Simulation summary

With GGA-PBEsol, we obtain for monoclinic GeHf2O6 (C2, #5) a calculated minimum vertical band gap of 4.152 eV. With BKS (force field), we obtain for alpha-quartz silicon dioxide (+2% biaxial strain in the (0001) plane) (remark: without LO-TO splitting) a highest-frequency Γ mode without LO–TO splitting of 1227 cm-1. Measurements on unstrained SiO2 (P3221) find a highest zone-centre phonon of 1157 cm⁻¹ (1.5 K, infrared reflectivity fit). With DFT-LDA, we obtain for rhombohedral RuMgP2 (R3m, #160) a density of electronic states g(E) within roughly 0.2 eV on either side of the Fermi level of 0.866 states/eV per atom and a Fermi velocity averaged over the Fermi surface of 3.410 10⁵ m/s. Calculations on monoclinic In2Ag2SeTe3 (Pm, #6) (Pm order with 50% unlike pairs) with PET-MAD-S 1.6 (machine-learned potential) yield a volume of 32.5 Å3/atom. Calculations on tetragonal Ti2CO2 (I4/mmm, #139) (at 6 GPa) with r2SCAN+D3(BJ) (remark: doubtful) yield a density of electronic states g(E) within roughly 0.2 eV on either side of the Fermi level of 0.059 states/eV per atom. Calculations on trigonal ZnCdSSe (P3m1, #156) (+1% biaxial strain in the (0001) plane) with HSE06@PBE yield a calculated energy band gap of 1.99 eV. Experiment gives Cd0.5Zn0.5S0.5Se0.5 (wurtzite, P63mc) a band gap of 2.45 eV (film, 300 K, optical transmission). With r²SCAN, we obtain for GeTiO3 (Pm-3m) (remark: doubtful) a directional harmonic mean hole mass ⟨1/m_h*⟩⁻¹ of 1.441 m0. With PBE+U, we obtain for trigonal InMnNaF6 (P321, #150) a volume of 14.4 Å3/atom. Calculations on monoclinic Al2In2As2SbP (Pm, #6) (-1% biaxial strain in the (100) plane) with GGA-PBE yield a lattice parameter along the a axis of 6.072 angstrom, a lattice parameter b of 4.208 angstrom, a c lattice constant of 8.425 angstrom, a calculated density of 4.522 g/cm3, an average distance from each atom to its closest neighbor of 2.516 angstrom and a shortest P–neighbor distance in the first coordination shell of 2.407 angstrom. With r²SCAN, we obtain for bct elemental tin (I4/mmm, #139) an elastic Debye temperature θ_D of 101.4 K. Measurements on Sn (white, I41/amd) find a Debye temperature of 195 K (calorimetric, low-temperature limit). With MACE-MPA-0 (machine-learned potential), we obtain for AsGa2Al3N6 (Cm) (remark: without LO-TO splitting) a highest-frequency Γ mode without LO–TO splitting of 728 cm-1. With GGA-PBEsol, we obtain for trigonal Sn6In3CuAu2 (P3m1, #156) (-0.8% biaxial strain in the (0001) plane) an out-of-plane strain ε_⊥ for the (0001) orientation of 0.797 %. Calculations on tetragonal Cr2WVN2 (P4mm, #99) with PET-OMat-S (machine-learned potential) yield a B_0 of 296 GPa. Calculations on orthorhombic ReMo3S8 (Imm2, #44) (-2% biaxial strain in the (010) plane) with vdW-DF2 yield a density of electronic states g(E) within roughly 0.4 eV on either side of the Fermi level of 0.238 states/eV per atom. Calculations on tetragonal ordered ZnS0.5Se0.5 (P-4m2, #115) (+2% biaxial strain in the (001) plane) with GGA-PBE yield a min. optical phonon freq. at Γ (imag. as negative) of 83.74 cm-1, a ⟨ε_∞⟩ of 6.665 and a directionally averaged long-wavelength refractive index of 2.582. With PET-MAD-S 1.6 (machine-learned potential), we obtain for hexagonal ordered Ta0.5Nb0.5C (P-6, #174) an elastic constant C44 of 151.7 GPa. Calculations on B20 RuGe (P213) with HSE (remark: doubtful: the step to a band edge, which was taken from another method's bands, may not hold here) yield a calculated energy band gap of 0.56 eV. In experiments on it, the band gap is 0.15 eV (B20 cubic, ceramic, electrical resistivity). With RPBE, we obtain for cubic boron monoarsenide (F-43m, #216) (-0.8% biaxial strain in the (001) plane) (remark: without LO-TO splitting) a highest-frequency Γ mode without LO–TO splitting of 684 cm-1. Experiment gives unstrained BAs (zinc blende, F-43m) a highest zone-centre phonon of 697.7 cm⁻¹ (single crystal, Raman spectroscopy). Calculations on HfZrC2 (R-3m) with r²SCAN yield a density of electronic states g(E) within roughly 0.2 eV on either side of the Fermi level of 0.131 states/eV per atom. With WC, we obtain for tetragonal ordered Cd0.5Zn0.5O (P-4m2, #115) (+3% shear strain between [110] and [001]) a min. optical phonon freq. at Γ (imag. as negative) of 89.07 cm-1. Calculations on SrNi5 (P6/mmm) with GGA-PBEsol yield a magnetic moment of 0.36 μ_B/atom. Calculations on beta-zinc diphosphate with GGA-PBE yield a lattice parameter along the a axis of 6.675 angstrom, a lattice parameter b of 8.390 angstrom, a c lattice constant of 4.568 angstrom, a calculated density of 4.100 g/cm3, an average distance from each atom to its closest neighbor of 1.633 angstrom and a lattice parameter β (conventional cell) of 105.2 degrees. In experiments on Zn2P2O7 (α, C2/c), the density is 4.13 g/cm³ (single crystal, X-ray density, X-ray diffraction). Calculations on monoclinic In3GaSc2N6 (Cm, #8) (-1% biaxial strain in the (100) plane) with PET-OMat-S+D3(BJ) (machine-learned potential) yield a volume of 11.6 Å3/atom. With GGA-PBEsol, we obtain for hexagonal titania (P6222, #180) (+3% shear strain between [1-100] and [11-20]) a ⟨ε_∞⟩ of 3.666 and a directionally averaged long-wavelength refractive index of 1.915. In experiments on unstrained TiO2 (phase not stated), the refractive index is 2.586. In experiments on unstrained TiO2 (rutile, P42/mnm), the electronic permittivity is 7 (single crystal, direction not clearly stated).